Calculated properties

formula & symmetry & system & experiment & method & result \\
\hline
Ge4Hg10PbTe20 & No. 82 & - & - & r2SCAN & bulk modulus B0 28 GPa \\
CaSc2O4 & Pnma & - & volume 12.20 Å³/atom (diffraction) & r2SCAN & volume 12 Å^3/atom \\
Au3Cs2Cu3S4 (0001) & No. 164 & - & - & r²SCAN+rVV10 & surface energy γ 0.3 J/m² \\
Zr7RhInSn & P4/mmm & - & - & PBEsol & ΔHf -0.4 eV per atom \\
N18Si17SnTi36 & No. 187 & - & - & r2SCAN & volume 12 Å^3/atom \\
CaO3Rh & No. 11 & - & - & a learned potential, on slabs that it relaxed and DFT didn't & average surface energy of the equilibrium crystal shape from slabs relaxed with a machine-learned potential rather than DFT 1.53 J/m²; fractional contribution of the dominant facet family to the Wulff surface area, using MLFF-relaxed rather than DFT-relaxed slabs 11 %; equilibrium morphology flatness from MLFF-optimised slabs without DFT re-optimisation 1.1; Wulff shape elongation (MLIP-relaxed slabs, no DFT relaxation) 1.21; sphericity Ψ of the Wulff construction from slabs optimized with a machine-learned interatomic potential and not with DFT 0.95 \\
Eu2Pd3Ag14 & R-3m & (02-21) surface & - & r2SCAN & surface energy γ 1.0 J/m² \\
Zr9C6As4 & C2/m & - & - & r2SCAN & volume 16 Å^3/atom \\